DFT results

rev-vdW-DF2 gives Ga(Pd)^{×} in rhombohedral CaRuPd2Ga4 (R-3m) (pure-element reservoirs, 32-atom supercell) (remark: doubtful: it includes the strain energy of another functional's geometry) a defect formation energy of 0.85 eV.
HSE06 gives Pd(Rh) in cubic ScRhCuAl (F-43m) (site fraction 1/8) an electronic density of states near the Fermi level (within about 0.4 eV) of 0.423 states/eV per atom.
r2SCAN predicts that V(N)^{×} (site 1 of 4) in trigonal GaAl5N4P2 (P3m1) (36-atom simulation cell) has a calculated HOMO-LUMO gap of 0.000 eV.
r2SCAN-L predicts that Bi(Te) in cubic Au3NbTe4 (P-43m) (site fraction 1/16) (remark: doubtful: it includes the strain energy of another functional's geometry) has a ΔE_sub of 1.10 eV.
MACE-MPA-0 (machine-learned potential) gives Pb substituting for Al (next to 10 Al, 1 Mo and 1 Ta) in TaMoCo3Al7 (P1) (1 in 21) a ΔE_sub of 2.20 eV.
HSE06 predicts that Gd(Sr) in tetragonal Sr2SnO4 (P4_2/ncm) (site fraction 1/8) (remark: doubtful) has a total magnetization of the cell of 7 μ_B and a highest spin moment of any atom of 6.919 μ_B.
HSE06 gives a hexagonal LaPtPdIn(11-20) slab (P-6m2) (slab thickness = 6.9 Å) (remark: doubtful: it includes the strain energy of another functional's geometry) a surface energy per unit area of 1.10 J m⁻².
EAM (force field) predicts that monoclinic FePd3Ag (C2/m) has a Debye temperature (elastic) of 274.2 K.
HSE06+D3(BJ) gives Vac(Pt)^{×} (site 3 of 4) in trigonal VPt4SSe9 (P3m1) (45-atom simulation cell) (remark: doubtful: the run may have ended in a false, metastable or unconverged electronic or spin state) a total magnetization of the cell of 2.277 μ_B.
PBEsol gives a trigonal CsRbCd2P2(11-20) slab (P-3m1) (slab thickness = 6.6 Å) a surface energy per unit area of 0.47 J m⁻².
r2SCAN+rVV10 predicts that the (001) surface of CoPSe (P213) (5.5 Å film) has a surface energy per unit area of 0.78 J m⁻².
HSE06 gives rhombohedral KNa2YCl6 (R-3) a ΔE_mix vs. R-3 K3YCl6 and R-3 Na3YCl6 of 5.193 meV atom⁻¹.
MGGAC gives tetragonal YbNbO4 (I4_1/amd) (remark: 4f levels left out) a calculated energy gap of 4.83 eV. As measured, YbNbO4 (monoclinic fergusonite, C2/c) has a band gap of 4.9 eV (powder, UV-vis diffuse reflectance).
HSE06 gives Ca(K) in orthorhombic KNa4I5 (Immm) (site fraction 1/5) (remark: doubtful) a ΔE_sub of 1.47 eV.
rVV10 gives V(Te)^{×} (next to 3 Mo) in orthorhombic WMo3S2Te6 (Imm2) (24-atom simulation cell) (remark: doubtful: the cell isn't fully relaxed) a calculated HOMO-LUMO gap of 0.000 eV.
PBEsol predicts that In substituting for Ru in Ca2Ru2O7 (I41/amd) (1 in 8) has a ΔE_sub of 0.64 eV.
HSE06 predicts that a tetragonal BaZn2AlSn(100) slab (I4mm) (slab thickness = 6.9 Å) has a calculated energy gap of 0.00 eV.
HSE06 predicts that the (100) surface of Cs2AuH5 (I4mm) (12.4 Å film) has a geometric slab thickness excluding atomic radii of 11.47 angstrom and a closest atom–atom distance of 1.625 angstrom.
MACE-MPA-0 (machine-learned potential) gives orthorhombic CrCo3Rh5 (Imm2) an incompressibility of 229 GPa.
PBEsol gives F substituting for O (site 2 of 2) in TaV2MoO6 (P1) (1 in 18) (remark: doubtful) a total magnetization of the cell of 7.999 μ_B and a highest spin moment of any atom of 1.630 μ_B.
PBEsol gives tetragonal LaIrRhSb2 (P4/nmm) a calculated energy gap of 0.00 eV.
PBEsol gives Ti3Ir2CuGaAl2 (Amm2) a lowest ω_opt(Γ) (< 0 if imaginary) of 91.79 1/cm.
HSE06 gives a slab model of the (001) surface of Au2Cu (t ≈ 11 Å, outermost Au atoms replaced with Zn) a calculated energy gap of 0.00 eV.
r2SCAN predicts that a trigonal Y3ScC2Se2(11-20) slab (P3m1) (slab thickness = 3.7 Å) has an ionization potential (IP) of 3.70 eV.
r2SCAN gives orthorhombic Sn8As6SeS (Immm) an average nearest-neighbor distance around Se (CN = 6) of 2.945 angstrom.
HSE06 predicts that a tetragonal AgAl(100) slab (P4/nmm) (slab thickness = 8.6 Å) (remark: doubtful: it includes the strain energy of another functional's geometry) has a surface energy per unit area of 1.01 J m⁻².
HSE06 predicts that a tetragonal TaNb2C3(100) slab (P4/nmm) (slab thickness = 9.4 Å) has a vacuum work function of 3.83 eV.
r2SCAN predicts that V(N)^{×} (next to 3 W and 3 Zr) in hexagonal ZrNbW2N4 (P-6m2) (32-atom simulation cell) has an average outward breathing displacement of the defect's nearest neighbours of -0.040 angstrom and a maximum displacement of a host atom from its unrelaxed position of 0.113 angstrom.
optPBE-vdW predicts that tetragonal Sc5Pd4Zn (P4/mmm) (remark: doubtful: it includes the strain energy of another functional's geometry) has a ΔH_f of -0.81 eV per atom.
r2SCAN+rVV10 gives the (110) surface of NiAu4Cu5 (P4/mmm) (4.1 Å film) a vacuum work function of 5.16 eV.
HSE06 gives the (100) surface of RbSrCl2Br (P4/mbm) (7.6 Å film) a surface energy per unit area of 0.20 J m⁻².
HISS predicts that a tetragonal CdO(110) slab (I4/m) (slab thickness = 12.8 Å) has an ionization potential (IP) of 6.68 eV.